{"compound": "Ni4CuAl3", "space_group": "#47", "method": "vdW-DF-cx", "mean atomic volume [Å³/atom]": 11.7}
{"compound": "LiTePSe", "space_group": "#160", "method": "DFT-HSE06", "remark": "doubtful: it includes the strain energy of another functional's geometry", "heat of formation [eV atom⁻¹]": -0.24}
{"compound": "Ga7N3P3As", "space_group": "#44", "method": "DFT-HSE06", "calculated energy band gap [eV]": 0.64}
{"compound": "Sc3Ag2In", "space_group": "#123", "system": "on the lattice of Sc3Zn2In", "method": "DFT-PBEsol", "bulk elastic modulus [GPa]": 105}
{"compound": "BiSb5S2Te7", "space_group": "#8", "method": "HSE06+D3(BJ)", "calculated lowest direct bandgap [eV]": 0.486}
{"compound": "ScPdAs2", "space_group": "#129", "method": "DFT-PBEsol", "bulk elastic modulus [GPa]": 106}
{"compound": "AuCuSO", "space_group": "#160", "method": "DFT-r2SCAN", "lowest Γ-point phonon frequency excluding acoustic modes (imaginary reported as negative) [1/cm]": 85.57}
{"compound": "CuIn2S4", "space_group": "#82", "method": "MACE-MPA-0 (machine-learned potential)", "heat of formation [eV atom⁻¹]": -0.40}
{"compound": "LiNdSe2", "space_group": "R-3m", "method": "LDA+U+SOC", "effective mass of electrons [m_e]": 0.43}
{"compound": "MoWCo4Ni2", "space_group": "Cmmm", "method": "HSE12+SOC", "calculated energy band gap [eV]": 0.00}
{"compound": "ordered HgSe0.6Te0.4", "space_group": "#44", "system": "at 2 GPa", "method": "DFT-PBEsol", "mean atomic volume [Å³/atom]": 30.0}
{"compound": "CsRbCd2SbAs", "space_group": "#99", "method": "DFT (LDA)", "calculated energy band gap [eV]": 0.00}
{"compound": "Sn3SeTe2", "space_group": "#164", "system": "+1% uniaxial strain along [0001], other dimensions held", "method": "DFT-PBEsol", "remark": "without LO-TO splitting", "ω_max(Γ) [1/cm]": 141}
{"compound": "Rb2GeH5F", "space_group": "#107", "method": "DFT-r2SCAN", "effective mass of electrons [m_e]": 0.53}
{"compound": "SrAl2P2", "space_group": "#194", "method": "DFT-PBEsol", "G_Hill [GPa]": 44.24, "Young's modulus E in the Hill approximation [GPa]": 109.0, "elastic tensor component C11 [GPa]": 130.6, "elastic tensor component C12 [GPa]": 38.80, "elastic tensor component C13 [GPa]": 35.70, "elastic tensor component C33 [GPa]": 128.4}
{"compound": "TaFePt2", "space_group": "#139", "system": "spins up-up-down", "method": "WC", "D(E) averaged from about 0.4 eV below to about 0.4 eV above EF [states/eV per atom]": 0.691, "degree of spin polarisation around EF [%]": -13.28, "largest on-site spin moment [μ_B]": 2.402, "relative energy ΔE (FM start = 0) [meV per Fe atom]": 98.07}
{"compound": "NiAuPd3In", "space_group": "#187", "method": "TM", "mean atomic volume [Å³/atom]": 15.4}
{"compound": "ZnNi3S4", "space_group": "#215", "method": "DFT-PBEsol", "a-axis length [Å]": 5.010, "volumetric mass density [g/cm³]": 4.883, "mean nearest-neighbour distance [Å]": 2.236}
{"compound": "ZrSnS4", "space_group": "P-4m2", "method": "DFT-HSE06", "a-axis length [Å]": 7.358, "lattice constant c [Å]": 10.50, "volumetric mass density [g/cm³]": 3.952, "mean nearest-neighbour distance [Å]": 2.551, "minimum first-shell distance around S [Å]": 2.544, "longest S bond length in the first coordination shell [Å]": 2.625}
{"compound": "ZrMo2Se8", "space_group": "#164", "method": "optB88-vdW", "remark": "doubtful: the gap is so narrow that the bands may be inverted", "effective mass of electrons [m_e]": 0.76}
{"compound": "Br3F", "space_group": "#36", "method": "HSE06+BSE", "binding energy of the first direct exciton [eV]": 1.774, "optical gap (lowest bright exciton) [eV]": 1.859}
{"compound": "Ba2IrCuAl4", "space_group": "#38", "method": "DFT-r2SCAN", "heat of formation [eV atom⁻¹]": -0.50}
{"compound": "Cd2Mg8Se3STe6", "space_group": "#6", "method": "PET-OMAD-S (machine-learned potential)", "lowest Γ-point phonon frequency excluding acoustic modes (imaginary reported as negative) [1/cm]": 23.23}
{"compound": "Cd5Mg2Se2Te5", "space_group": "#160", "method": "DFT-r2SCAN", "harmonic average of the effective mass of holes over crystal directions [m_e]": 0.325}
{"compound": "manganous oxide", "space_group": "#166", "system": "-2.4% biaxial strain in the (0001) plane", "method": "rigid-ion Morse (force field)", "maximum zone-centre phonon frequency ω_max of the modelled cell [1/cm]": 629.9}
{"compound": "Rh2Pt5", "space_group": "#12", "method": "LDA (VWN)", "D(E) averaged from about 0.2 eV below to about 0.2 eV above EF [states/eV per atom]": 1.862}
{"compound": "LuPO4", "space_group": "P4/nbm", "method": "SevenNet-l3i5 (machine-learned potential)", "heat of formation [eV atom⁻¹]": -2.89, "expt.": "LuPO4 (I41/amd): formation enthalpy -1956 kJ/mol, or -3.378 eV/atom (powder, 298.15 K, oxide-melt solution calorimetry)"}
{"compound": "Hf2Zr2CrN5", "space_group": "Immm", "system": "spins ferromagnetic", "method": "DFT-PBEsol", "a-axis length [Å]": 3.156, "cell length b [Å]": 4.484, "lattice constant c [Å]": 15.65, "volumetric mass density [g/cm³]": 9.919, "mean nearest-neighbour distance [Å]": 2.193}
{"compound": "BiS2", "space_group": "C2/m", "method": "rev-vdW-DF2", "mean atomic volume [Å³/atom]": 23.9}
{"compound": "InGaB2N4", "space_group": "#156", "method": "TASK", "calculated energy band gap [eV]": 1.36}
{"compound": "Sr2TeSe2", "space_group": "#139", "system": "at 1 GPa", "method": "vdW-DF-cx", "mean atomic volume [Å³/atom]": 29.3}
{"compound": "Mg3CdHf4Au6", "space_group": "#6", "method": "DFT-r2SCAN", "remark": "doubtful: the average over energy may be far from the value at the Fermi level itself, and can even change the other way", "D(E) averaged from about 0.4 eV below to about 0.4 eV above EF [states/eV per atom]": 0.578}